{"formula": "tetragonal CaOsSe3 (calcium osmium selenide)", "sg": "I4/mcm", "xc": "MACE-MPA-0 (machine-learned potential)", "volume per atom [Å^3/atom]": 22}
{"formula": "hexagonal Hf-Mn compound HfMn2", "sg": "P63/mmc", "xc": "DFT (LDA)", "volume per atom [Å^3/atom]": 13, "measured": "volume 14.79 Å³/atom (diffraction)"}
{"formula": "monoclinic Mo2Nb2Se5S", "sg": "Pm", "xc": "PET-OMAD-S (machine-learned potential)", "volume per atom [Å^3/atom]": 18}
{"formula": "rock-salt silver chloride", "sg": "Fm-3m", "case": "started as P21/m", "xc": "GFN1-xTB (tight binding)", "volume per atom [Å^3/atom]": 22, "measured": "volume 21.33 Å³/atom (diffraction)"}
{"formula": "orthorhombic In2B2SbAs2P", "sg": "Pmm2", "xc": "PET-OMat-S (machine-learned potential)", "volume per atom [Å^3/atom]": 21}
{"formula": "monoclinic Ti2HfSiO8", "sg": "C2/m", "case": "-1% biaxial strain in the (001) plane", "xc": "MACE-MPA-0 (machine-learned potential)", "volume per atom [Å^3/atom]": 10}
{"formula": "orthorhombic CdTe5 (cadmium telluride)", "sg": "Pmna", "xc": "PBE+D3(BJ)", "volume per atom [Å^3/atom]": 31}
{"formula": "cubic Ni-Cu compound NiCu7", "sg": "Fm-3m", "case": "+1% biaxial strain in the (001) plane", "xc": "DFT-PBEsol", "volume per atom [Å^3/atom]": 11}
{"formula": "monoclinic Ni3PtGeSi3", "sg": "Pm", "case": "+3% biaxial strain in the (010) plane", "xc": "PET-MAD-S 1.6 (machine-learned potential)", "volume per atom [Å^3/atom]": 13}
{"formula": "orthorhombic Mn-Fe-Pt-Ni compound Mn2FePtNi4", "sg": "Pmm2", "xc": "DFT-r2SCAN", "remark": "doubtful", "volume per atom [Å^3/atom]": 12}
{"formula": "GeSi2N4", "sg": "Pm", "case": "+3% uniaxial strain along [100]", "xc": "DFT-PBEsol", "volume per atom [Å^3/atom]": 11}
{"formula": "RhCo", "sg": "Imma", "xc": "SevenNet-l3i5 (machine-learned potential)", "volume per atom [Å^3/atom]": 12}
{"formula": "zinc-blende boron phosphide", "case": "-3% biaxial strain in the (001) plane", "xc": "DFT (LDA)", "volume per atom [Å^3/atom]": 11, "measured": "unstrained BP (F-43m): volume 11.68 Å³/atom (diffraction)"}
{"formula": "cubic Pr4Ni7Si6 (praseodymium nickel silicide)", "sg": "Im-3m", "xc": "DFT-PBE", "volume per atom [Å^3/atom]": 17}
{"formula": "trigonal MgZn3Se4 (magnesium zinc selenide)", "sg": "P3m1", "case": "+4.5% biaxial strain in the (0001) plane", "xc": "DFT-PBE", "volume per atom [Å^3/atom]": 26}
{"formula": "hexagonal Ta3AlC2 (tantalum aluminum carbide)", "sg": "P63/mmc", "xc": "DFT-PBEsol", "volume per atom [Å^3/atom]": 13, "measured": "volume 13.32 Å³/atom (293 K, diffraction)"}
{"formula": "hexagonal Co2Ti2GeSi", "sg": "P-6", "case": "+3% uniaxial strain along [0001]", "xc": "DFT-PBEsol", "volume per atom [Å^3/atom]": 13}
{"formula": "rock-salt calcium sulfide", "xc": "optB88-vdW", "volume per atom [Å^3/atom]": 23, "measured": "volume 23.03 Å³/atom (diffraction)"}
{"formula": "InN (indium nitride)", "case": "+0.8% biaxial strain in the (0001) plane", "xc": "PET-OMat-S (machine-learned potential)", "volume per atom [Å^3/atom]": 16, "measured": "unstrained InN (P63mc): volume 15.39 Å³/atom (diffraction)"}
{"formula": "trigonal MgHg3Zn2S6 (magnesium mercury zinc sulfide)", "sg": "P3m1", "case": "-0.75% uniaxial strain along [0001]", "xc": "DFT-PBE", "volume per atom [Å^3/atom]": 24}
{"formula": "Cd5S3SeTe", "sg": "Imm2", "xc": "DFT (LDA)", "volume per atom [Å^3/atom]": 27}
{"formula": "tetragonal ZrSiO4 (zirconium silicate)", "sg": "P-4m2", "xc": "DFT-r2SCAN", "volume per atom [Å^3/atom]": 10, "measured": "ZrSiO4 (I41/amd): volume 10.86 Å³/atom (diffraction)"}
{"formula": "rhombohedral GaScSe2Te", "sg": "R3m", "xc": "optB88-vdW", "volume per atom [Å^3/atom]": 26}
{"formula": "tetragonal ZnMgSi2As4", "sg": "I-4", "case": "-3.6% uniaxial strain along [110]", "xc": "DFT-r2SCAN", "volume per atom [Å^3/atom]": 22}